Calculated properties

orthorhombic barium cadmium antimonide Ba2CdSb2 [Ibam, No. 72], neutral Ba vacancy (VBa), simulation box of 30 atoms; r²SCAN; calculated widest gap near the Fermi level: 0.751 eV; calculated gap between filled and empty levels: 0.000 eV
orthorhombic cesium lithium zirconium selenide Cs2Li2ZrSe4 [C222, No. 21], neutral Cs vacancy (VCs), simulation box of 36 atoms; r²SCAN; calculated widest gap near the Fermi level: 2.978 eV; calculated gap between filled and empty levels: 0.000 eV
cubic BaSrHgSn intermetallic [F-43m, No. 216], neutral Ba-on-Hg antisite (BaHg), simulation box of 32 atoms; HSE06 (remark: doubtful: the run may have ended in a false, metastable or unconverged electronic or spin state); calculated widest gap near the Fermi level: 0.244 eV; calculated gap between filled and empty levels: 0.244 eV; net spin moment of the cell: 2 μB; largest spin moment on one atom: 0.069 μB
orthorhombic strontium tin sulfide SrSnS3 [Cmcm, No. 63], substitutional Te on the S site (TeS) (5-fold site), 1 of 18 replaced; GW (G0W0 from r²SCAN); calculated widest gap near the Fermi level: 1.039 eV; calculated gap between filled and empty levels: 1.039 eV
AuAlClBr3, S substituting for Br (site 2 of 3) in a sheet, 1 in 18; HSEsol; calculated widest gap near the Fermi level: 2.708 eV; calculated gap between filled and empty levels: 1.598 eV; net spin moment of the cell: 1 μB; largest spin moment on one atom: 0.401 μB
CrVO4-type aluminum phosphate, neutral P vacancy (VP), simulation box of 48 atoms; HSE06; calculated widest gap near the Fermi level: 3.344 eV; calculated gap between filled and empty levels: 2.813 eV; net spin moment of the cell: 5 μB; largest spin moment on one atom: 1.286 μB [expt.: undoped AlPO4 (phase not stated): optical gap = 8.1 eV]
Sr2Zn2As3 [C2/m], Al substituting for Zn (site 1 of 2), 1 in 12; HSE06; calculated widest gap near the Fermi level: 0.518 eV; calculated gap between filled and empty levels: 0.000 eV
CaCl2 [P42/mnm]; PBE0; calculated widest gap near the Fermi level: 7.597 eV; calculated gap between filled and empty levels: 7.597 eV [expt.: CaCl2 (Pnnm): band gap = 10.5 eV (single crystal, XPS and quantum yield)]
SnSi4 [Cm], neutral Si-on-Sn antisite, 30-atom cell; r²SCAN; calculated widest gap near the Fermi level: 0.399 eV; calculated gap between filled and empty levels: 0.399 eV
tetragonal gallium aluminum phosphide Ga4Al3P7 [I-4m2, No. 119], substitutional O on the P site (OP) (site 3 of 4), 14.3% O-doped; HSE06; calculated widest gap near the Fermi level: 0.742 eV; calculated gap between filled and empty levels: 0.000 eV
LiYF4 [I41/a], neutral Y-on-Li antisite, 24-atom cell; evGW0@PBEsol; calculated widest gap near the Fermi level: 7.318 eV; calculated gap between filled and empty levels: 3.592 eV [expt.: undoped LiYF4 (I41/a): band gap = 10.5 eV]
orthorhombic Ba4B2N4O [Cmce, No. 64]; r²SCAN; calculated widest gap near the Fermi level: 3.240 eV; calculated gap between filled and empty levels: 3.240 eV
α-silver aluminate; HSE06; calculated widest gap near the Fermi level: 2.865 eV; calculated gap between filled and empty levels: 2.865 eV [expt.: band gap = 3.2 eV (3-layer polytype, powder, diffuse reflectance)]
Cs2NbOCl5 [I4mm]; HSE06; calculated widest gap near the Fermi level: 3.392 eV; calculated gap between filled and empty levels: 3.392 eV
Gd2NCl3 [Pbcn]; HSE06; calculated widest gap near the Fermi level: 4.385 eV; calculated gap between filled and empty levels: 4.385 eV; largest spin moment on one atom: 6.859 μB
monoclinic magnesium cadmium zinc oxide Mg2CdZn4O7 [Cm, No. 8]; HSE06; calculated widest gap near the Fermi level: 2.679 eV; calculated gap between filled and empty levels: 2.679 eV
orthorhombic scandium indium aluminum nitride Sc4InAlN6 [Pmm2, No. 25]; CAM-B3LYP; calculated widest gap near the Fermi level: 4.512 eV; calculated gap between filled and empty levels: 4.512 eV
orthorhombic tin aluminum oxide SnAl2O4 [Ama2, No. 40]; GAM; calculated widest gap near the Fermi level: 3.679 eV; calculated gap between filled and empty levels: 3.679 eV
wurtz-stannite Cu2CdSiSe4, substitutional B on the Si site (BSi), 1 of 4 replaced; r²SCAN+SOC; calculated widest gap near the Fermi level: 0.929 eV; calculated gap between filled and empty levels: 0.000 eV
tetragonal Sr3GeO5 [I4/mcm, No. 140], substitutional Sn on the Ge site (SnGe), 1 of 4 replaced; PBEsol; calculated widest gap near the Fermi level: 1.987 eV; calculated gap between filled and empty levels: 1.987 eV
Sb2S2Se [R-3m], As substituting for Se, 1 in 7; BLYP+D3; calculated widest gap near the Fermi level: 0.622 eV; calculated gap between filled and empty levels: 0.000 eV [expt.: Sb2S2Se (alloy, Pnma): band gap = 1.42 eV (film, optical transmission)]
orthorhombic potassium tantalum niobium oxide K2TaNbO6 [Imm2, No. 44]; HSE06; calculated widest gap near the Fermi level: 3.557 eV; calculated gap between filled and empty levels: 3.557 eV [expt.: KTa0.5Nb0.5O3 (alloy): band gap = 3.6 eV]
orthorhombic copper germanate; HSE12s (remark: not the ground state); calculated widest gap near the Fermi level: 3.904 eV; calculated gap between filled and empty levels: 3.904 eV; largest spin moment on one atom: 0.830 μB [expt.: optical gap = 3.5 eV (roughly, at an unstated temperature, from the absorption edge)]
MgSeO4 [Pnma], Zn substituting for Mg, 1 in 8; DSH; calculated widest gap near the Fermi level: 8.222 eV; calculated gap between filled and empty levels: 8.222 eV
Rb2Na2ThO4 [C2/m], neutral O vacancy (3-fold site), 27-atom cell; DSH; calculated widest gap near the Fermi level: 3.103 eV; calculated gap between filled and empty levels: 1.568 eV
Cd3Hg2Se5 [Cm], Ag substituting for Cd (site 2 of 2), 1 in 9; HSE06; calculated widest gap near the Fermi level: 0.610 eV; calculated gap between filled and empty levels: 0.000 eV
monoclinic scandium copper gallium oxide ScCu4Ga3O8 [P2/m, No. 10], neutral O vacancy (VO) (site 2 of 4), simulation box of 32 atoms; PBEsol; calculated widest gap near the Fermi level: 1.225 eV; calculated gap between filled and empty levels: 1.225 eV
monoclinic boron disulfide [P21/c, No. 14], substitutional Ga on the B site (GaB) (site 1 of 2), 1 of 16 replaced; TASK; calculated widest gap near the Fermi level: 3.085 eV; calculated gap between filled and empty levels: 3.085 eV
trigonal cadmium mercury zinc telluride CdHgZnTe3 [P3m1, No. 156], neutral Te vacancy (VTe) (site 6 of 6), simulation box of 36 atoms; HSE06; calculated widest gap near the Fermi level: 0.889 eV; calculated gap between filled and empty levels: 0.889 eV
Zn8S7Se [P-4m2], In substituting for Zn (site 3 of 4), 6.25% In; HSE06 (remark: doubtful); calculated widest gap near the Fermi level: 2.215 eV; net spin moment of the cell: 0.111 μB; largest spin moment on one atom: 0.032 μB
monoclinic gadolinium zinc oxide Gd2ZnO4 [C2/m, No. 12], substitutional Al on the Zn site (AlZn), 1 of 4 replaced; HSE06 (remark: doubtful: the cell isn't fully relaxed); calculated widest gap near the Fermi level: 2.037 eV; calculated gap between filled and empty levels: 1.206 eV; net spin moment of the cell: 55 μB; largest spin moment on one atom: 6.934 μB
triclinic copper tungstate; PBE0 (remark: not the ground state; doubtful); calculated widest gap near the Fermi level: 3.698 eV [expt.: band gap = 2.3 eV]